According to DFT-HSE06, TlAsS2 [R3m, no. 160] has a volume of 23.3 Å³/atom. When TlAsS2 (P21/c) is measured, the volume is 25.65 Å³/atom (diffraction).

According to MS2, PtBe5 [F-43m, no. 216] has a volume of 8.8 Å³/atom.

At the PET-OMAD-S (machine-learned potential) level, Pb2Ag2Ba [I4/mmm, no. 139] shows a formation energy of -0.25 eV/atom.

At the rMS-RPBEl level, ZnPtHf [Cmcm, no. 63] shows a density of states within about 0.2 eV of the Fermi level of 0.410 states/eV per atom.